- Co4Pd5Ni in P2/m: r2SCAN magnetic moment 1.06 μ_B/atom
- C10H24Cu2N4O8 in P-1, at 0.5 GPa: r2SCAN+D3(BJ) (remark: not the ground state) magnetic moment 0.04 μ_B/atom
- CrRh2Se4 in C2/m, no. 12, ferromagnetic alignment: TM magnetic moment 0.47 μ_B/atom
- MnS2 in P63mc, no. 186, ferromagnetic alignment: HSE06 magnetic moment 1.00 μ_B/atom
- Cl6CrCuRb2 in P-3m1, no. 164, ferromagnetic alignment: HSE06 magnetic moment 0.30 μ_B/atom
- IrMnO4 in Pmc21, no. 26: MS-B86bl (remark: doubtful) magnetic moment 0.35 μ_B/atom
- Co2FeGa in Fm-3m, no. 225, ε_biax = +1.6% in the (001) plane: r2SCAN+rVV10 magnetic moment 1.29 μ_B/atom [measured: unstrained Co2FeGa (Fm-3m): saturation moment per atom 1.29 μB]
- Sr2FeNbO6 in C2/m, -1.2% uniaxial strain along [010]: AM05+U+SOC (remark: not the ground state) magnetic moment 0.50 μ_B/atom
- CoO6P2 in P-31m, no. 162, same cell size and shape as CoAs2O6: PBEsol magnetic moment 0.33 μ_B/atom
- C2Mn4PtTa in Immm, no. 71: HSE06 (remark: doubtful: it relaxed to a cell whose proportions differ from the given one's by over 8%) magnetic moment 1.93 μ_B/atom
- Ag3Sc3Se8V in R-3m, no. 166: LDA magnetic moment 0.08 μ_B/atom
- Ca2CoPt3 in C2/m, no. 12: PBEsol+SOC magnetic moment 0.00 μ_B/atom
- CoMnRhSi in F-43m, no. 216, ε_biax = -2% in the (001) plane: HSE12 magnetic moment 1.27 μ_B/atom
- AlMn3Ta2 in Cmmm, no. 65, ε_biax = -1.2% in the (001) plane: r2SCAN magnetic moment 0.31 μ_B/atom
- Cr5Ir in P4/mmm, no. 123: PBEsol+SOC magnetic moment 0.11 μ_B/atom
- TiFe2Al in P4/mmm, -0.75% biaxial strain in the (100) plane: r2SCAN magnetic moment 0.17 μ_B/atom [measured: unstrained TiFe2Al (phase not stated): saturation moment per atom 0.0275 μB (4.2 K)]
- Au3Ni4 in C2/m, no. 12, same cell size and shape as Rh3Ni4: r2SCAN magnetic moment 0.29 μ_B/atom
- Fe4CoNi2 in Fmm2: HSE06 magnetic moment 2.13 μ_B/atom
- Fe4Ni2PdPt in Cmmm, no. 65, at a pressure of 5 GPa: r2SCAN+rVV10 magnetic moment 1.75 μ_B/atom
- Co4Rh5Zn in P4/mmm, +1% uniaxial strain along [100]: PBEsol magnetic moment 0.77 μ_B/atom
- As2Fe3O8 in P-1, no. 2, ε_biax = +1% in the (001) plane: PBEsol magnetic moment 0.92 μ_B/atom
- LaO6V2 in C2/m, no. 12: PBEsol magnetic moment 0.11 μ_B/atom
- ordered MnSe0.5Te0.5 in Pmmn, no. 59, same cell size and shape as Cd2SeTe: rSCAN magnetic moment 2.50 μ_B/atom
- UCuAs2 in P4/nmm: SCAN+rVV10 magnetic moment 0.60 μ_B/atom [measured: saturation moment per atom 0.3175 μB (single crystal, magnetisation)]
- AlFeSn in I4mm, no. 107, same cell size and shape as FeAlGe: SCAN magnetic moment 0.33 μ_B/atom
- CrIr3 in P63/mmc, no. 194, +0.75% axial strain in the [0001] direction: MVS magnetic moment 0.29 μ_B/atom
- CoCu4Ni5 in P4/mmm, no. 123: vdW-DF-C09 magnetic moment 0.30 μ_B/atom
- CoGeMo2 in F-43m, no. 216: TASK magnetic moment 0.43 μ_B/atom
- rutile MoO2: HLE17 (remark: doubtful: the cells may differ in a second way, such as a distortion that only some of them made, so their differences needn't come from the stated change) magnetic moment 0.67 μ_B/atom
- Fe2Pd3 in Cmcm, no. 63, 90° spin spiral: PBEsol magnetic moment 0.00 μ_B/atom
- La2NiO4 in I4/mmm, no. 139, sheared by +1.8% between the [100] and [001] axes: BEEF-vdW (remark: not the ground state) magnetic moment 0.18 μ_B/atom
- Mn2Fe3Pt2Ni3 in P4/mmm: v2-sregTM (remark: doubtful) magnetic moment 0.49 μ_B/atom